Computed values

SevenNet-0 (machine-learned potential) gives Au5 Co4 in I4/mmm, tetragonal (remark: without LO-TO splitting) a top optical phonon of 206 cm⁻¹. DFT (LDA) predicts that Mo2 Pt1 Se2 Te4 in P-6m2, hexagonal has a density of states within about 0.2 eV of the Fermi level of 0.381 states/eV per atom. DFT (LDA) gives Al3 In1 Se2 Te4 in Imm2, orthorhombic a density of states within about 0.2 eV of the Fermi level of 0.456 states/eV per atom. r2SCAN0 gives H4 Si1 in C2/c, monoclinic a calculated smallest direct gap of 9.029 eV. DFT-r2SCAN predicts that Au2 Pd6 Re1 in C2/m, monoclinic (-0.5% biaxial strain in the (010) plane) has a lattice constant a of 8.790 Å, a lattice constant b of 3.988 Å, a lattice constant c of 8.304 Å, a density of 14.69 g/cm³, a mean distance to the nearest neighbour of 2.714 Å and a shortest distance from Pd to its first shell of neighbours of 2.693 Å. DFT-r2SCAN gives SnMgSe2 in Pmc21 (on the lattice of PbMgSe2) a calculated band gap of 1.7 eV. DFT (LDA) gives Ni1 Pt2 Si3 Ti3 in P3m1, trigonal (remark: doubtful: it includes the strain energy of another functional's geometry) an energy of formation of -0.9 eV per atom. r2SCAN+rVV10 gives P in Pa-3, cubic a volume of 35 Å³ per atom. When P (Cmce) is measured, the volume is 19.03 Å³/atom (293 K, diffraction). DFT-PBEsol gives Ga4 Nb1 O8 in C2/m, monoclinic a calculated band gap of 0.0 eV. HSE06+BSE predicts that Mg3 O8 P2 in Cmce, orthorhombic (+1% biaxial strain in the (001) plane) has a binding energy of the lowest direct exciton of 0.884 eV and a refractive index at 589 nm with excitons of 1.706. Experimentally, unstrained Mg3 O8 P2 (farringtonite, P21/c) has a refractive index of 1.559 (at 589 nm, greatest principal value, natural mineral). MACE-MPA-0 (machine-learned potential) predicts that Al2 Ga3 In2 P7 in R3m, rhombohedral (-0.75% uniaxial strain along [1-100]) has an energy relative to the unstrained cell of 0.411 meV/atom and a uniaxial stress, positive in tension of -0.777 GPa. MACE-MPA-0 (machine-learned potential) predicts that Cu2 Sn1 Te3 in Cmc21, orthorhombic (-2% biaxial strain in the (001) plane) has a volume of 29 Å³ per atom. DFT (LDA) predicts that Pb3 Ti5 in P63/mcm, hexagonal has a density of states within about 0.4 eV of the Fermi level of 1.107 states/eV per atom. rSCAN predicts that In1 Li1 Nb1 Rh1 in F-43m, cubic has a hole mass (harmonic mean over directions) of 0.309 m_e. SCAN+rVV10 gives La2Hf2O7 in C2/m a volume of 18 Å³ per atom. LDA+SOC predicts that Ga4 Sc1 Ta2 in I4/mmm, tetragonal (-1.5% biaxial strain in the (001) plane) has a volume of 16 Å³ per atom.